First-principles data

AuCu3-type UAl3 by SevenNet-0 (machine-learned potential) → V/N 19 Å³/atom; vs measured: volume = 19.23 Å³/atom (diffraction)
Hf2Ti2Si3 (No. 12) by MACE-MPA-0 (machine-learned potential) → V/N 17 Å³/atom